Calculated properties

Q: What does r²SCAN give for CoAuIn4 (P4/mmm) (remark: without LO-TO splitting)?
A: The top zone-centre optical mode is 194 cm-1.

Q: What does GAM give for PbSnSSe (P2/m, No. 10) (-1.5% strain along the [100] axis, no transverse cell relaxation) (remark: without LO-TO splitting)?
A: The top zone-centre optical mode is 186 cm-1.

Task: estimate the GGA-PBEsol result for Pd5In (P-6m2) (remark: without LO-TO splitting).
Answer: top zone-centre optical mode 227 cm-1

Q: What does PET-OMAD-S (machine-learned potential) give for SrCaPI (R3m, No. 160) (remark: without LO-TO splitting)?
A: The top zone-centre optical mode is 237 cm-1.

Task: estimate the GGA-PBEsol result for CuAgSn$_{8}$ (C222, No. 21) (remark: without LO-TO splitting).
Answer: top zone-centre optical mode 158 cm-1

Task: estimate the GGA-PBEsol result for Hg2BeSeTe2 (Imm2) (at 3 GPa) (remark: without LO-TO splitting).
Answer: top zone-centre optical mode 446 cm-1

Task: estimate the PET-OMat-S (machine-learned potential) result for Cd$_{3}$Sn$_{3}$S$_{4}$Se$_{2}$ (P3m1, No. 156) (in the Pb$_{3}$Sn$_{3}$S$_{4}$Se$_{2}$ lattice) (remark: doubtful: the cells may differ in a second way, such as a distortion that only some of them made, so their differences needn't come from the stated change; without LO-TO splitting).
Answer: top zone-centre optical mode 213 cm-1

Q: What does PET-OMAD-S (machine-learned potential) give for Zr$_{5}$MoSi$_{4}$ (P4/m, No. 83) (remark: without LO-TO splitting)?
A: The top zone-centre optical mode is 410 cm-1.

Q: What does MACE-MPA-0 (machine-learned potential) give for CaAg$_{3}$Ga$_{2}$ (Cmmm, No. 65) (biaxial ε$_{∥}$ = -1%, (001) plane) (remark: without LO-TO splitting)?
A: The top zone-centre optical mode is 196 cm-1.

Q: What does GGA-PBEsol give for InAlP2 (I-42d) (-1.5% biaxial strain in the (001) plane) (remark: without LO-TO splitting)?
A: The top zone-centre optical mode is 448 cm-1.

Q: What does Tersoff (force field) give for SiC (P3m1) (remark: without LO-TO splitting)?
A: The top zone-centre optical mode is 990 cm-1.
Experiment gives SiC (3-layer polytype, F-43m) a highest zone-centre phonon of 795 cm⁻¹ (Raman).

Task: estimate the rVV10 result for HfTi$_{2}$S$_{6}$ (P$\bar{3}$1m, No. 162) (biaxial ε$_{∥}$ = -0.5%, (0001) plane) (remark: without LO-TO splitting).
Answer: top zone-centre optical mode 334 cm-1